First-principles data

Crystal & Space group & Case & Functional & Remark & Result & observed \\
\hline
tetragonal Rb2MgZnF6 & P4/mmm, #123 & biaxial ε_∥ = -0.75%, (001) plane & PBEsol & doubtful & harmonic average of the effective mass of holes over crystal directions 1.146 m_e & - \\
hexagonal AuCo4In3 & P-6m2, #187 & - & PBE & - & magnetization M 0.85 μB/atom & - \\
monoclinic ZrBr4 & P2/c, #13 & biaxial ε_∥ = -3%, (001) plane & rev-vdW-DF2 & doubtful & average electron effective mass 2.89 m_e & - \\
trigonal CuCoNiAl3 & P3m1, #156 & - & PET-OMat-S (machine-learned potential) & - & lowest zone-centre optic mode frequency (negative when imaginary) 121.2 cm^-1 & - \\
Al6P4SbAs & Cm & - & PET-OMAD-S+D3(BJ) (machine-learned potential) & - & V/N 21.5 Å³ per atom & - \\
trigonal InBN2 & P3m1, #156 & - & r2SCAN & - & V/N 10.6 Å³ per atom & - \\
BiAsS3 & - & 2D form & PBEsol & - & conduction band minimum below the vacuum level 4.50 eV & - \\
tetragonal SrAl2ZrO6 & P4/mmm, #123 & - & rSCAN & doubtful: it includes the strain energy of another functional's geometry & heat of formation -3.22 eV per atom & - \\
orthorhombic In2TeS & Fmmm, #69 & biaxial ε_∥ = +1%, (001) plane & MACE-MPA-0 (machine-learned potential) & - & V/N 31.5 Å³ per atom & - \\
Mg2CuCd & Fm-3m & - & SCAN & - & V/N 17.4 Å³ per atom & - \\
monoclinic SnSi3C2Ge2 & Cm, #8 & +1% biaxial (010) strain at constant perpendicular cell length & GFN1-xTB (tight binding) & - & theoretical electronic band gap 0.00 eV & - \\
rhombohedral MgCaO2 & R-3m, #166 & biaxial ε_∥ = +1%, (11-20) plane & PBE & - & harmonic average of the effective mass of holes over crystal directions 0.897 m_e; energy difference ΔE with respect to the unstrained lattice 2.020 meV per atom; average in-plane normal stress (+ tensile, − compressive) 2.614 GPa & - \\
orthorhombic MgPtVO4 & Imma, #74 & - & PBE+U & - & magnetization M 0.22 μB/atom & - \\
cubic V4Ni2B & Fd-3m, #227 & - & PBE & - & maximum atom-resolved spin moment 0.170 μB & - \\
tetragonal GeSb2Se4 & I-4m2, #119 & at a pressure of 3 GPa & PBEsol & - & volume strain ε_V -4.560 % & - \\
rhombohedral SiGe & R-3m, #166 & fixed SiSn cell & WC & - & theoretical electronic band gap 0.00 eV & Si0.5Ge0.5 (alloy, amorphous): optical gap 1.45 eV (film, hydrogenated a-Si,Ge:H, about 50 at.% Ge, glow discharge, Tauc plot) \\
L21 Ni2MgSn & - & - & PBEsol & - & C44 88.47 GPa; Poisson's ratio ν_H in the Hill approximation 0.319; polycrystalline longitudinal elastic wave velocity v_l 5.117 km s⁻¹; isotropic aggregate V_S 2.638 km s⁻¹; Debye temperature derived from elastic moduli 363.7 K & - \\
hexagonal MoCrC2 & P6_3/mmc, #194 & biaxial ε_∥ = -3%, (0001) plane & PBEsol & doubtful: the average over energy may be far from the value at the Fermi level itself, and can even change the other way & near-Fermi-level density of states (DOS, window half-width ≈ 0.2 eV) 0.305 states/eV per atom & - \\
trigonal HfSeTe & P3m1, #156 & - & PBE+D3(BJ) & - & C13 11.34 GPa; C33 47.78 GPa; C44 16.17 GPa; Poisson's ratio ν_H in the Hill approximation 0.201 & - \\
GaP & - & 2D form & PW91 & - & VBM depth below vacuum 5.37 eV & - \\
TiB & Pnma & - & PBEsol & - & longest center-to-vertex distance in the B coordination polyhedron 1.804 Å & - \\
trigonal LiNbO2 & P3m1, #156 & at a pressure of 2 GPa & rev-vdW-DF2 & - & near-Fermi-level density of states (DOS, window half-width ≈ 0.4 eV) 0.266 states/eV per atom & - \\
hexagonal TaNbCN & P-6m2, #187 & +2% biaxial (0001) strain at constant perpendicular cell length & LDA & - & theoretical electronic band gap 0.00 eV & - \\
WMoS2Se2 & - & 2D form, +1.5% in-plane biaxial strain & PBE & - & VBM depth below vacuum 5.50 eV & - \\
rhombohedral In7P4As3 & R3m, #160 & - & PET-OMat-S (machine-learned potential) & - & C44 25.26 GPa; Poisson's ratio ν_H in the Hill approximation 0.270; empirically estimated Vickers hardness 4.357 GPa; polycrystalline longitudinal elastic wave velocity v_l 4.314 km s⁻¹; isotropic aggregate V_S 2.422 km s⁻¹; Debye temperature derived from elastic moduli 264.9 K & - \\
VCuI2H & P2/m & - & r2SCAN & doubtful: differences from other cells or methods may come from unequal k-meshes, smearings or other settings & maximum atom-resolved spin moment 1.891 μB & - \\
SnS2 & - & 2D form & WC & - & theoretical electronic band gap 1.52 eV & - \\
monoclinic Rb2MoO4 & - & +2.25% axial strain along [100] at fixed cross-section & PBEsol & - & mean NN distance 2.076 Å; shortest Rb nearest-neighbour distance 2.821 Å; longest center-to-vertex distance in the Rb coordination polyhedron 3.284 Å & - \\
orthorhombic Bi & Fmmm, #69 & - & PBE+D3 & - & V/N 33.8 Å³ per atom & Bi (R-3m): volume 34.99 Å³/atom (4 K, diffraction) \\
alpha-LiAlO2 & R-3m & +2% biaxial strain in the (0001) plane & PBE & - & energy difference ΔE with respect to the unstrained lattice 8.885 meV per atom; average in-plane normal stress (+ tensile, − compressive) 8.740 GPa & - \\
TlAlH4 & I4/mcm & - & PBE & - & heat of formation 0.13 eV per atom & - \\
Si6Ge5Sn & Cm & +4.5% shear strain between [010] and [100] & PBE & - & theoretical electronic band gap 0.16 eV & - \\